Simulation summary

We ran DFT (LDA) on ordered In0.75Ga0.25P (P-43m) and found that its calculated bandgap energy is 0.7 eV. In experiments on In0.75Ga0.25P (P63mc), the band gap is 1.6 eV (nanostructure, 10 K, photoluminescence assigned to band-to-band emission). We ran DFT-r2SCAN on V4SrCs2O12 (P4/mmm) (ε_[001] = -1.5%, uniaxial) and found that its calculated bandgap energy is 3.0 eV. When SnRuSr2O6 (C2/m) (ε_[100] = -0.5%, uniaxial) is calculated with DFT-PBEsol, the calculated bandgap energy is 0.0 eV. When ordered Si0.5Ge0.5 (P3m1) is calculated with HSE06@PBE, the calculated bandgap energy is 1.1 eV. As measured, Si0.5Ge0.5 (alloy, amorphous) has an optical gap of 1.45 eV (film, hydrogenated a-Si,Ge:H, about 50 at.% Ge, glow discharge, Tauc plot). When SnZrBa2O6 (Fm-3m) is calculated with GW (G₀W₀@PBE), the calculated bandgap energy is 5.4 eV. In the lab, BaZr0.5Sn0.5O3 (alloy, Pm-3m) shows a band gap of 4.2 eV (UV-vis diffuse reflectance at room temperature). We ran PBE0 on titanium orthosilicate (Cmmm) (biaxially strained by +0.5% in the (010) plane) and found that its calculated bandgap energy is 3.4 eV. When tetragonal silver thiogallate is calculated with WC, the calculated bandgap energy is 0.8 eV. In experiments on it, the band gap is 2.67 eV (powder, UV-visible diffuse reflectance). We ran DFT-r2SCAN on Tc2ThSi2 (I4/mmm) (biaxially strained by -0.8% in the (001) plane) and found that its calculated bandgap energy is 0.0 eV.